r2SCAN+rVV10 predicts that orthorhombic C4H6N2O3 in P2_12_12_1 has a V/N of 8.8 Å³/atom. Experimentally, it has a volume of 9.56 Å³/atom (293 K, diffraction).

r2SCAN+rVV10 predicts that monoclinic CsHIF in Cm has a V/N of 30.0 Å³/atom.

DFT (r2SCAN) predicts that trigonal Ce3Al4Si6 in P-3m1 has a mean Bader effective charge QB of Ce of 1.39 e, a mean Bader effective charge QB of Al of 1.81 e and a mean Bader effective charge QB of Si of -1.90 e.

DFT (r2SCAN) gives orthorhombic Ca3Mg4Pt4 in Immm a number of electrons in occupied 5d states per Pt atom of 9.5 and a centroid of the occupied Pt 5d PDOS (EF = 0) of -3.09 eV.